First-principles data

According to r2SCAN+rVV10, SnY₂Se₄ (space group No. 25) has a heat of formation of -1.62 eV/atom.

At the r2SCAN, harmonic level, CoNiNa₂O₄ (space group No. 74) shows a lowest zone-centre optical mode frequency calculated with r2SCAN (negative if imaginary) of -117 1/cm, a r2SCAN maximum zone-center phonon frequency without the nonanalytic correction of 613 1/cm, a lowest phonon frequency at cell-doubling wave vectors from r2SCAN (negative values denote imaginary modes) of -97 1/cm, a largest imaginary phonon frequency (r2SCAN, given as negative, 0 if none) of -117 1/cm and a maximum phonon frequency (r2SCAN) of 615 1/cm.

According to r2SCAN+D4, Sb₂Po₂Te (space group No. 166) has a volume per atom of 34.2 Å³/atom.

Measurements on CoH (Fm-3m) find an ordered moment of 1.3 μB (powder, for Co). At the DFT (r2SCAN) level, cobalt monohydride (CoH) (space group No. 225) shows a highest magnetic moment on any atom of 1.55 μB, a μ_0M_s of 0.00 T and an E(lowest non-FM order) − E(FM) of -38.3 meV per magnetic atom.